Calculations on tetragonal MnLiSb (P4/nmm) with r2SCAN+rVV10 yield a density of 4.58 g/cm³, an energy above competing phases of 29 meV/atom and a cohesive energy of 3.10 eV/atom.
With r2SCAN meta-GGA, we obtain for rhombohedral HfY2CaO6 (R3) a volume of 13.8 Å³ per atom.
With r2SCAN meta-GGA, we obtain for orthorhombic Zn5Ru2Ce (Immm) a volume of 16.5 Å³ per atom.
Calculations on cubic PbPdY2 (Fm-3m) with DFT (PBE) yield a formation energy of -0.64 eV per atom.
With r2SCAN+rVV10, we obtain for cubic Ni3Th3Sb4 (I-43d) a bulk modulus of 116 GPa.
Calculations on cubic ZrMgF6 with HSE06 hybrid DFT yield a theoretical band gap of 9.23 eV.
With r2SCAN fit to orders, we obtain for Mg2ZnNi3O6 (C2/m) (transition: Curie) a Curie-Weiss temperature by the fit to orders of -454 K, a magnon bandwidth by the fit to orders of 194 meV and a spin-wave stiffness by the fit to orders of 680 meV Å².
Calculations on distorted infinite-layer FeCaO2 with r2SCAN linear response, Monte Carlo yield a Néel temperature by linear response of 462 K. When it is measured, the Néel temperature is 420 K.
With r2SCAN meta-GGA, we obtain for tetragonal TaFe2Te4 (I-42m) a theoretical band gap of 0.00 eV.
With r2SCAN meta-GGA, we obtain for rhombohedral YCsS2 (R-3m) a density of 4.07 g/cm³ and a cohesive energy of 4.82 eV/atom.
With r2SCAN meta-GGA, we obtain for tetragonal AuKO (I4/mmm) a theoretical band gap of 1.83 eV.
Calculations on orthorhombic BiGd4O4Cl (Cmmm) with r2SCAN+rVV10 yield a density of 8.09 g/cm³, an energy above competing phases of -17 meV/atom and a cohesive energy of 6.40 eV/atom.
With r2SCAN+rVV10, we obtain for BaGe3P2S4 (P1) a volume of 23.4 Å³ per atom.
With r2SCANh, we obtain for trigonal CdAs2O6 (P-31m) a formation energy of -1.41 eV per atom.
Calculations on tetragonal Ga2MgSe4 (I-4) with HSE06 hybrid DFT yield a theoretical least direct gap of 2.88 eV, a density of 4.40 g/cm³ and an energy above competing phases of -18 meV/atom. In the lab, it shows a band gap of 2.96 eV (defect chalcopyrite-like, tetragonal, powder, 300 K, UV-Vis-NIR diffuse reflectance).
Calculations on monoclinic Sn4Pd2RhCo (Pm) with r2SCAN meta-GGA yield a shear modulus of 44 GPa and a Young's modulus of 118 GPa.
With r2SCAN meta-GGA, we obtain for trigonal Ru2SrO6 (P-31m) a largest atomic moment of 1.41 μB, a magnetisation of 0.00 T and a lead of parallel spins over the best other order of -206.7 meV per magnetic atom. Measurements on it find an ordered moment of 1.3 μB (for Ru).
With r2SCAN+rVV10, we obtain for rhombohedral Lu3Tl2AsTe4 (R-3m) a density of 8.24 g/cm³, an energy above competing phases of 21 meV/atom and a cohesive energy of 4.38 eV/atom.
Calculations on orthorhombic Sn9Rb2Cs2 (Imm2) with DFT (PBE) yield a volume of 45.4 Å³ per atom.
With r2SCAN+rVV10, we obtain for tetragonal SnMnK2Te4 (I-42m) a volume of 33.2 Å³ per atom.
Calculations on CsCl-type CsBr (Pm-3m) with DFT (PBEsol) yield a formation energy of -1.78 eV per atom. Experiment gives it a formation enthalpy of -405.8 kJ/mol (298.15 K, evaluated thermochemical data).
Calculations on tetragonal Co2YB2 (I4/mmm) with DFT (PBE) yield a bulk modulus of 144 GPa.
With r2SCAN+rVV10, we obtain for orthorhombic AlCa3As3 (Pnma) a density of 3.64 g/cm³, an energy above competing phases of -28 meV/atom and a cohesive energy of 4.07 eV/atom.
Calculations on triclinic V3Mn3O10 (P-1) with r2SCAN+U (remark: the magnetic order is undecided) yield a magnetic moment of 0.00 μB per atom.